DFT results

At the DFT-PBE level, NiFeB [No. 69] (uniaxial [001] strain of +3%, laterally clamped) shows an average DOS within approximately ±0.2 eV of the Fermi level of 0.776 states/eV per atom, a degree of spin polarisation around EF of -15.16 % and a maximum spin magnetic moment on a single atom of 1.835 Bohr magnetons. At the GFN1-xTB (tight binding) level, B6N5P [No. 155] shows an electron effective mass m* of 1.45 m0. At the DFT (LDA) level, ZrSi2N4 [No. 160] shows an electron effective mass m* of 0.79 m0. At the DFT-PBE level, SnGeSiS6 [Cc] shows a theoretical minimum vertical band gap of 1.873 eV. At the PET-OMat-S (machine-learned potential) level, Al2NiCu2Ag3 [No. 38] shows a bulk elastic modulus of 117 GPa. At the rev-vdW-DF2 level, BN [No. 216] shows a bulk elastic modulus of 378 GPa. Experiment gives it a bulk modulus of 400 GPa (zinc blende, Brillouin scattering). According to PET-MAD-S 1.6 (machine-learned potential), NbHfP2 [No. 164] (P-3m1 atomic arrangement with 10% mixed pairs) has an energy difference ΔE with respect to the P-6m2 ordered configuration of 14.88 meV atom⁻¹. At the rev-vdW-DF2 level, MgSnS2 [P4mm] shows an electron effective mass m* of 0.36 m0. At the TPSS level, HfN [P63/mmc] shows an average DOS within approximately ±0.2 eV of the Fermi level of 0.255 states/eV per atom. According to r2SCAN+D3(BJ), Ti2BaSrO6 [No. 123] ((001) plane strained biaxially by +1%) has an elastic strain energy of 2.830 meV atom⁻¹ and a mean in-plane stress σ∥ (positive = tensile) of 3.640 GPa. According to MACE-MPA-0 (machine-learned potential), BiLiO3 [No. 148] has a second-order elastic constant C11 of 149.6 GPa, a second-order elastic constant C12 of 69.42 GPa, a second-order elastic constant C13 of 13.40 GPa, a second-order elastic constant C33 of 71.80 GPa and a second-order elastic constant C44 of 0.65 GPa. According to PET-OMat-S+D3(BJ) (machine-learned potential), orthorhombic perovskite MgNaF3 ((001) plane strained biaxially by +0.75%) has a mean atomic volume of 11.5 A^3/atom. In experiments on unstrained MgNaF3 (Pnma), the volume is 11.15 Å³/atom (50 K, diffraction).